triclinic Sr$_5$Bi$_3$O$_{12}$ [P$\bar{1}$] / r2SCAN meta-GGA / modulus of elasticity in shear 54 GPa / Young's modulus 140 GPa
orthorhombic LaMnTi$_2$O$_6$ [Pmn2$_1$], neutral oxygen vacancy (V$_{\mathrm{O}}$), O-rich / r2SCAN meta-GGA / formation energy E$_f$ 5.9 eV
monoclinic Sc$_4$Ta$_2$C$_5$ [C2/m] / r2SCAN meta-GGA / bulk modulus B$_0$ 163 GPa
orthorhombic CsBa$_2$Sr(CN$_2$)(N$_3$)F$_4$ [Cmme] / HSE06 hybrid DFT / theoretical direct band gap 4.00 eV
AgZnInSe3 [Cm] / HSE06 hybrid DFT / theoretical E$_{gap}$ 0.9 eV
orthorhombic TlSnNb$_2$S$_4$ [Pmm2] / r²SCAN+rVV10 / E$_f$ -1.0 eV/atom
TiO(NO3)2 [Fdd2] / r²SCAN+U+rVV10 / bulk modulus B$_0$ 50 GPa
tetragonal Y$_3$ZnPO$_3$F$_2$ [P4/nmm], hydrogen at an interstitial site (H$_{\mathrm{i}}$) / the study of a defect (r²SCAN, against HSE06's band edges) / defect formation energy (DFE) with E$_F$ at the center of the band gap, under defect-favoring growth conditions 1.94 eV
orthorhombic Rh$_2$AlB$_2$ [Cmmm] / r2SCAN meta-GGA / modulus of elasticity in shear 64 GPa / Young's modulus 175 GPa
orthorhombic NbAs(001) surface [Pmmn] / DFT (PBEsol) / work function Φ 5.2 eV
cubic Mn$_3$(AsO$_4$)$_2$(210) surface [P4$_3$32] / r2SCAN meta-GGA (remark: may be polar) / surface energy σ 0.7 J/m²
monoclinic Ca$_{24}$Mg$_7$PtO$_{32}$ [C2/m] / PBE0 / crystal density 3.73 g cm⁻³ / energy relative to competing phases 101 meV atom⁻¹
tetragonal Pd$_7$GaAs$_2$(116) surface [I4/mmm] / r2SCAN meta-GGA / surface energy σ 1.1 J/m²
trigonal ThAl$_4$C$_4$ [P$\bar{3}$m1] / r2SCAN meta-GGA / V/N 13 Å³/atom
cubic RhIrP [F$\bar{4}$3m], slab: large / r2SCAN meta-GGA (remark: −1.32 eV and −1.17 eV on other faces) / S adsorption energy (r2SCAN) -2.37 eV
Nd2O3 [P-3m1] / HSE06 hybrid DFT / V/N 15 Å³/atom [expt.: Nd2O3 (P321): volume = 15.35 Å³/atom (diffraction)]
orthorhombic Rh$_2$IrIn$_3$ [Immm] / r2SCAN meta-GGA / E$_f$ -0.4 eV/atom
orthorhombic TmPt$_4$ [Imma] / r2SCAN meta-GGA / degree of elongation of the equilibrium particle shape 1.02 / flatness of the Wulff polyhedron 1.04 / fraction of the Wulff shape covered by the predominant {hkl} family 28 % / weighted surface energy of the Wulff shape 1.86 J/m² / formation energy of a 5-nanometer particle -0.663 eV/atom / sphericity of the equilibrium crystal shape 0.95
triclinic Sr$_7$CuPd$_8$F$_{48}$ [P$\bar{1}$] / a learned potential, on a structure that the potential relaxed and DFT didn't / mean atomic volume of the structure optimised with a machine-learned potential and not with DFT 14.38 Å³/atom / MLIP formation energy (MLIP-relaxed structure, no DFT relaxation) -2.282 eV/atom / MLIP energy above competing phases (MLIP-relaxed structure, no DFT relaxation) 40 meV atom⁻¹
orthorhombic CdZnTe$_2$ [Pna2$_1$] / HSE06 hybrid DFT / theoretical E$_{gap}$ 1.9 eV
Y2RuAl [Fm-3m], (111) surface / r2SCAN meta-GGA / surface energy σ 1.2 J/m²
SrCaAgIO6 [P21], (011) surface / r2SCAN meta-GGA / surface energy σ 0.7 J/m²
hexagonal LiBaSrBiSe [P6$_3$mc] / r2SCAN meta-GGA / E$_f$ -1.5 eV/atom
orthorhombic TiVB$_3$ [Pmma] / r2SCAN meta-GGA / V/N 9 Å³/atom